DFT results

Q: What does r2SCAN give for RbNbO3 [R3m]?
A: The cell volume per atom is 13.7 Å³/atom.
As measured, RbNbO3 (P-1) has a volume of 17.27 Å³/atom (diffraction).

Q: What does PBEsol give for half-Heusler TaIrGe?
A: The enthalpy of formation is -0.59 eV per atom.

Q: What does DD-r2SCANH give for BaGeTeO6 [P-6c2, hexagonal]?
A: The calculated minimum direct band gap is 6.869 eV.

Q: What does r2SCAN give for BaSe3 [Aea2, orthorhombic]?
A: The enthalpy of formation is -1.20 eV per atom.

Q: What does HSE06 give for Sr2PdAg [P4/mmm, tetragonal]?
A: The cell volume per atom is 28.6 Å³/atom.

Task: estimate the PBEsol result for ordered YP0.75Sb0.25 [Cmmm, orthorhombic].
Answer: elastic-constant Debye temperature T_D 372.4 K

Q: What does HSEsol give for Ta5Ag [P2/m, monoclinic]?
A: The calculated E_gap is 0.00 eV.

Q: What does PBEsol give for Nb6AlIn2C3 [Cm, monoclinic]?
A: The average DOS within approximately ±0.4 eV of the Fermi level is 0.379 states/eV per atom, the isotropic shear modulus μ (Hill approximation) is 113.8 GPa, the Young's modulus E in the Hill approximation is 281.0 GPa, the highest Gamma-point phonon wavenumber of the calculated cell is 655.1 1/cm, the formation energy referenced to the R3m phases of Nb2InC and Nb2AlC is 8.042 meV atom⁻¹ and the Poisson's ratio from the Hill-averaged bulk and shear moduli is 0.234.

Task: estimate the HSE06 result for HfRhPtIn [I-4m2].
Answer: calculated E_gap 0.00 eV

Q: What does optB88-vdW give for HfTa [Fd-3m, cubic]?
A: The cell volume per atom is 19.8 Å³/atom.

Task: estimate the PBEsol result for In2Al3As4Sb [R3m, rhombohedral].
Answer: second-order elastic constant C13 33.49 GPa, second-order elastic constant C33 117.1 GPa, second-order elastic constant C44 27.47 GPa, Poisson's ratio from the Hill-averaged bulk and shear moduli 0.280, Vickers hardness predicted by an empirical model 4.720 GPa and longitudinal sound velocity v_l (polycrystalline) 4.689 km s⁻¹

Q: What does r2SCAN give for Li2CN2 [R-3m, rhombohedral]?
A: The enthalpy of formation is -0.83 eV per atom.